With HSE06, we obtain for AlCu (space group P6/mmm) (+1.2% uniaxial strain along [1-100]) a cell volume per atom of 15.2 Å^3/atom. Experimentally, unstrained AlCu (C2/m) has a volume of 14.03 Å³/atom (diffraction).